| Compound | Space group | Method | Cell volume per atom [A^3/atom] | experiment |
|---|---|---|---|---|
| CsCuZrS3 | Cmcm | optB86b-vdW | 23.5 | - |
| K4Ge(P2S6)2 | C2/c | DFT-HSE06 | 28.4 | volume = 25.91 Å³/atom (293 K, diffraction) |